Computed values

We ran r2SCAN+U on monoclinic Ni2O3 (C2/m, monoclinic) and found that its net moment is 0.40 μB per atom. When cubic H3KMg (Pm-3m, cubic) is calculated with r2SCAN, the energy of formation is -0.36 eV per atom. We ran HSE06 on orthorhombic ClRb5S2 (P212121, orthorhombic) and found that its computed band gap is 2.98 eV. When hexagonal CrS (P63/mmc, hexagonal) is calculated with r2SCAN, the volume is 16.0 Å³ per atom. In experiments on it, the volume is 14.81 Å³/atom (diffraction).